Calculated properties

1. rhombohedral TiAlO3 (R3c): DFT (LDA) atomic volume 9.2 Å3/atom
2. orthorhombic LiSbS2 (Pmmm), P = 2 GPa: DFT (LDA) atomic volume 20.9 Å3/atom
3. Pb2FeNbO6 (P4/mmm), -0.8% biaxial strain in the (001) plane: DFT (r2SCAN) atomic volume 12.7 Å3/atom
4. orthorhombic LiAuO (Fddd), P = 5 GPa: DFT (r2SCAN) atomic volume 12.1 Å3/atom
5. tetragonal Th3Si2 (P4/mbm), -1% (100) biaxial strain: SevenNet-l3i5 (machine-learned potential) atomic volume 25.4 Å3/atom; vs experiment: unstrained Th3Si2 (P4/mbm): volume 25.50 Å³/atom (diffraction)
6. orthorhombic FePtNi2 (Pmm2), -0.75% uniaxial strain parallel to [100]: DFT (PBEsol) atomic volume 12.0 Å3/atom
7. α-cristobalite silica (P41212), +2.4% uniaxial strain parallel to [100]: non-SCC DFTB (tight binding) atomic volume 13.9 Å3/atom; vs experiment: unstrained SiO2 (P41212): volume 14.35 Å³/atom (diffraction)
8. Hf5ZrN6 (P4/mmm): MACE-MPA-0 (machine-learned potential) atomic volume 11.7 Å3/atom
9. rhombohedral ordered Cd0.5Mg0.5CS3 (R-3), +0.5% (0001) biaxial strain: DFT (r2SCAN) atomic volume 19.3 Å3/atom
10. monoclinic ordered Mg0.2Zn0.8O (Cm): SevenNet-l3i5 (machine-learned potential) atomic volume 12.4 Å3/atom
11. rhombohedral ordered Hg0.5Mg0.5Te (R3m): r2SCAN+D3(BJ)-ATM+SOC atomic volume 33.9 Å3/atom
12. orthorhombic hafnium silicate (Fmmm), -1.6% uniaxial strain parallel to [010]: MACE-MPA-0 (machine-learned potential) atomic volume 23.9 Å3/atom; vs experiment: unstrained HfSiO4 (I41/amd): volume 10.73 Å³/atom (diffraction)
13. cubic cobalt (Fm-3m): DFT (r2SCAN) atomic volume 10.9 Å3/atom; vs experiment: volume 11.17 Å³/atom (diffraction)
14. rhombohedral CdV2GeO6 (R3): SevenNet-l3i5 (machine-learned potential) atomic volume 12.3 Å3/atom
15. LaInO3 (R-3c), -2% uniaxial strain along [0001]: DFT (PBE) atomic volume 14.5 Å3/atom; vs experiment: unstrained LaInO3 (Pnma): volume 13.97 Å³/atom (295 K, diffraction)
16. orthorhombic TiTaSi4 (F222), P = 16 GPa: DFT (PBE) atomic volume 13.3 Å3/atom